Computed values

Ti$_2$AlC MAX phase in P6$_3$/mmc
functional: PET-OMat-S (machine-learned potential)
shear modulus (Hill average): 111.2 GPa
Young's modulus (Hill average): 261.7 GPa
elastic constant C11: 291.1 GPa
elastic constant C12: 68.12 GPa
elastic constant C13: 48.59 GPa
elastic constant C33: 299.8 GPa
observed: shear modulus 118 GPa, Young's modulus 277 GPa (polycrystal, ultrasonic speeds of sound)

Cs$_2$AgAuS$_2$ in Ama2
functional: GGA-PBEsol
formation energy: -0.65 eV per atom

YIr$_2$P$_2$ in P4/nmm
functional: r²SCAN
computed band gap: 0.00 eV

K3InH2F4 in C2/m
functional: HSE
formation energy: -1.98 eV per atom

Sc4IrCoNi2 in R-3m
functional: GGA-PBEsol
computed band gap: 0.00 eV

Ga$_2$Bi$_2$S$_5$ in P-3m1, in the Ga$_2$Bi$_2$Se$_5$ lattice
functional: rev-vdW-DF2
remark: doubtful
density of states within about 0.2 eV of the Fermi level: 0.197 states/eV per atom

Na$_6$CrS$_4$ in P6$_3$mc, without spin polarization
functional: SCAN+rVV10
remark: doubtful: it includes the strain energy of another functional's geometry
energy relative to the ferromagnetic start: 2116 meV per Cr atom

Sc$_4$CoAu$_2$Ga in R-3m
functional: r²SCAN
volume: 18.2 Å³ per atom

CrFe5Ni in R3m
functional: MACE-MPA-0 (machine-learned potential)
remark: without LO-TO splitting
highest zone-center phonon frequency: 213 cm⁻¹

NaSrSb in P6$_3$/mmc, under uniaxial strain of +0.5% in the [1-100] direction
functional: HSE
volume: 31.9 Å³ per atom

Pu$_4$BiP$_3$ in Pm-3m
functional: rVV10
net magnetic moment: 2.50 μB per atom

LiRuS$_3$ in R-3
functional: r²SCAN
volume: 17.3 Å³ per atom

C$_5$Cl$_8$F$_4$N$_2$O in C2/c
functional: rVV10
mean electron effective mass: 2.00 electron masses

RuIrO$_4$ in Pmn2$_1$, +2.4% biaxial strain parallel to (001)
functional: GGA-PBEsol
energy relative to the unstrained cell: 11.82 meV/atom
mean in-plane stress, positive in tension: 7.730 GPa

NbPd2CoSi4 in Pm
functional: GGA-PBEsol
volume: 13.8 Å³ per atom

Mg$_3$Ga$_3$Si$_2$SbO$_{14}$ in P321
functional: HSE
computed smallest direct gap: 5.000 eV
hole mass (harmonic mean over directions): 3.097 m_e

Na3LaCl6 in R3
functional: PET-OMat-S (machine-learned potential)
shear modulus (Hill average): 7.52 GPa
Young's modulus (Hill average): 19.93 GPa
elastic constant C11: 29.77 GPa
elastic constant C12: 15.64 GPa
elastic constant C13: 13.70 GPa
elastic constant C33: 26.52 GPa

NbCo$_3$Zn$_2$ in P4/mmm
functional: r²SCAN
density of states within about 0.2 eV of the Fermi level: 0.802 states/eV per atom
spin polarisation near the Fermi level: -15.51 %
largest spin moment on one atom: 1.682 μB

VB$_2$ in R-3m, in the CrB$_2$ lattice
functional: SCAN
density of states within about 0.2 eV of the Fermi level: 0.156 states/eV per atom

Sn$_3$STe$_2$ in C2/m, in the Ge$_3$STe$_2$ lattice
functional: GGA-PBEsol
shear modulus (Hill average): 32.26 GPa
Young's modulus (Hill average): 87.09 GPa
Poisson's ratio (Hill average): 0.350
longitudinal speed of sound in a polycrystal: 4.332 km/s
transverse speed of sound in a polycrystal: 2.082 km/s
elastic Debye temperature: 241.8 K

V$_4$Ga$_2$GeC in P-3m1
functional: SevenNet-l3i5 (machine-learned potential)
shear modulus (Hill average): 43.99 GPa
Young's modulus (Hill average): 121.2 GPa
elastic constant C11: 204.9 GPa
elastic constant C12: 130.9 GPa
elastic constant C13: 141.4 GPa
elastic constant C33: 274.2 GPa

C$_6$H$_{16}$Al$_2$Cl$_4$N$_2$ in P-1, uniaxially strained by +1% along [010], zero transverse strain
functional: HSE06+D3
computed band gap: 7.00 eV

VIr$_2$Co in Pmmn
functional: PET-OMat-S (machine-learned potential)
lowest optical phonon at the zone centre (negative if imaginary): 100.0 cm⁻¹

CO2 in Cmce, at 1 GPa
functional: r²SCAN+rVV10
lattice constant a: 5.138 Å
lattice constant b: 4.642 Å
lattice constant c: 6.330 Å
density: 1.936 g/cm³
mean distance to the nearest neighbour: 1.160 Å
shortest distance from C to its first shell of neighbours: 1.160 Å
observed: CO2 (solid, Pa-3) at ambient pressure: density 1.563 g/cm³ (dry ice)

InAl4P4As in R3m
functional: PET-OMat-S (machine-learned potential)
lowest optical phonon at the zone centre (negative if imaginary): 48.06 cm⁻¹

Cs$_2$RbNbOF$_5$ in I4mm
functional: GGA-PBEsol
volume: 20.4 Å³ per atom

VCu$_6$In in P4/mmm
functional: MACE-MPA-0 (machine-learned potential)
remark: not the ground state
formation energy: 0.12 eV per atom

ZrSn$_2$S$_6$ in P-31m, P-31m chemical order, 33% hetero-pairs
functional: r²SCAN+D3(BJ)
mean electron effective mass: 0.49 electron masses

C$_{10}$H$_{16}$O$_5$ in P1, 2 GPa
functional: PET-OMAD-S+D3(BJ) (machine-learned potential)
lowest optical phonon at the zone centre (negative if imaginary): 81.22 cm⁻¹

HfTaV2O6 in R3, on the lattice of TiTaV2O6
functional: r²SCAN
density of states within about 0.2 eV of the Fermi level: 0.159 states/eV per atom
spin polarisation near the Fermi level: -99.70 %
largest spin moment on one atom: 2.384 μB

Ga$_6$As$_5$Sb in P3m1
functional: GGA-PBEsol
computed band gap: 0.00 eV

Ta$_2$Mo$_2$CN$_3$ in P3m1, under uniaxial strain of -1% in the [0001] direction
functional: GGA-PBEsol
density of states within about 0.2 eV of the Fermi level: 0.309 states/eV per atom
energy relative to the unstrained cell: 2.424 meV/atom
uniaxial stress, positive in tension: -7.339 GPa